Simulation summary

Calculations on Sr2GaNbO6 (I4/m) with HSE06 yield a theoretical lowest direct band-gap energy E_dir of 4.962 eV. In the lab, it shows a band gap of 3.8 eV (powder, diffuse reflectance).

Calculations on Sc2GaN3 (Immm) with B3LYP yield a theoretical lowest direct band-gap energy E_dir of 3.244 eV.